Computed values

K2OsBr6 (Fm-3m), +1% uniaxial strain along [111] / PBEsol / volume 29.6 Å3/atom; vs measured: unstrained K2OsBr6 (Fm-3m): volume 30.35 Å³/atom (diffraction)
Mg2Y6N (Fm-3m) / PET-MAD-S 1.6 (machine-learned potential) / volume 26.5 Å3/atom